DFT results

1. Ga4N2PAs (P3m1): r²SCAN volume per atom 16.2 A^3/atom
2. C8H7ClO2Ru (P-1): r2SCAN+D3(BJ) volume per atom 11.5 A^3/atom
3. Ag3TaSSe3 (R3m), +2% biaxial strain in the (11-20) plane: PET-OMat-S (machine-learned potential) volume per atom 30.9 A^3/atom
4. Mn5CoNi (R3m), +1% equibiaxial strain in (0001): r²SCAN volume per atom 10.5 A^3/atom
5. Be3CdS4 (P-43m): MS-PBEl volume per atom 17.2 A^3/atom
6. LaO2 (Fm-3m): DFT-LDA volume per atom 14.8 A^3/atom
7. Ag6AsPO8 (R3): r²SCAN volume per atom 14.1 A^3/atom
8. Mg2La2Sb2P (I4/mmm): DFT-LDA volume per atom 26.5 A^3/atom
9. Mg2HgZnS4 (Cm): r²SCAN volume per atom 22.6 A^3/atom
10. AgInGa5 (P4/mmm): PET-MAD-S 1.6 (machine-learned potential) volume per atom 19.6 A^3/atom
11. Ag3Te6BrCl2 (P1), at 6 GPa: HSE volume per atom 25.0 A^3/atom
12. FeTi2S4 (Fd-3m), P = 4 GPa: GGA-PBEsol volume per atom 16.5 A^3/atom
13. LiCa2AgCl6 (R3), +1% equibiaxial strain in (0001): GGA-PBEsol volume per atom 23.8 A^3/atom
14. BaTaP2 (R-3m): r²SCAN volume per atom 22.4 A^3/atom
15. Sn4CSi3 (Amm2): r²SCAN volume per atom 24.3 A^3/atom
16. Sr8CuN4 (R-3m): N12 volume per atom 27.6 A^3/atom
17. FePt3 (I4/mmm), -1.5% equibiaxial strain in (001): HSE volume per atom 14.6 A^3/atom; vs expt.: unstrained FePt3 (Pm-3m): volume = 14.42 Å³/atom (diffraction)
18. In4GaPAs4 (Imm2): vdW-DF2 volume per atom 30.3 A^3/atom
19. L12 LaPd3: rVV10 volume per atom 19.4 A^3/atom; vs expt.: volume = 18.85 Å³/atom (diffraction)
20. CClF3 (Cmc21), P = 4.5 GPa: DFT-LDA volume per atom 11.6 A^3/atom
21. C6H14AuN4O12 (P-1): rVV10 volume per atom 9.3 A^3/atom
22. MgGeP2 (Amm2): r²SCAN volume per atom 22.4 A^3/atom
23. Y10CdAg (I4/mmm): PET-MAD-S 1.6 (machine-learned potential) volume per atom 30.6 A^3/atom
24. Ba2InBiO6 (Fm-3m): MS0 volume per atom 15.4 A^3/atom